Formula  Symmetry  Method  Remark  Result  experimental value
cubic potassium manganese trifluoride  -  r²SCANh  -  theoretical band gap 4.5 eV  -
Ag1 Cs2 F4  Cmce, #64  SCAN  -  unit-cell parameter a 14.245 Å; unit cell dimension b 6.429 Å; unit-cell parameter c 6.427 Å  -
orthorhombic BWO  Pca2_1, #29  r2SCAN meta-GGA  -  unit-cell parameter a 5.481 Å; unit cell dimension b 16.582 Å; unit-cell parameter c 5.497 Å  a = 5.437, b = 16.43, c = 5.458 Å (diffraction, on the paper's own axes)
orthorhombic palladium diselenide  -  HSE06 hybrid DFT  the highest polar mode's  ν_TO(Γ) 266 cm⁻¹  -
alpha-lithium nitride  -  r²SCANh  -  unit-cell parameter a 3.599 Å; unit-cell parameter c 3.848 Å  a = 3.665, c = 3.89 Å (Li3N type, hP4)
hexagonal vanadium disilicide  -  r2SCAN meta-GGA  -  ΔH_f -0.5 eV atom⁻¹  formation enthalpy -112.4 kJ/mol, or -0.3883 eV/atom (powder, high-temperature calorimetry)
copper zinc tin sulfide (Cu2ZnSnS4)  I-4, #82  LAK  -  volume per atom 21 Å3/atom  volume 20.02 Å³/atom (293 K, diffraction)
TiB  Pnma  BLYP  -  magnetization M 0.0 μ_B/atom  -
A15 Nb3Al  Pm-3n  HSE06 hybrid DFT  -  volume per atom 17 Å3/atom  -
Ir1 Sn1 Zr1  P-62c, #190  vdW-DF-cx  -  volume per atom 19 Å3/atom  Ir1 Sn1 Zr1 (P-62m): volume 18.88 Å³/atom (diffraction)
titanium aluminum carbide 312 MAX phase  -  rev-vdW-DF2  the same as without the splitting, since it is a metal in rev-vdW-DF2  NAC-corrected ω_max at Γ 663 cm⁻¹  -
cadmium(II) chloride (CdCl2)  R-3m, #166  PBE0  the highest polar mode's  ν_TO(Γ) 208 cm⁻¹  -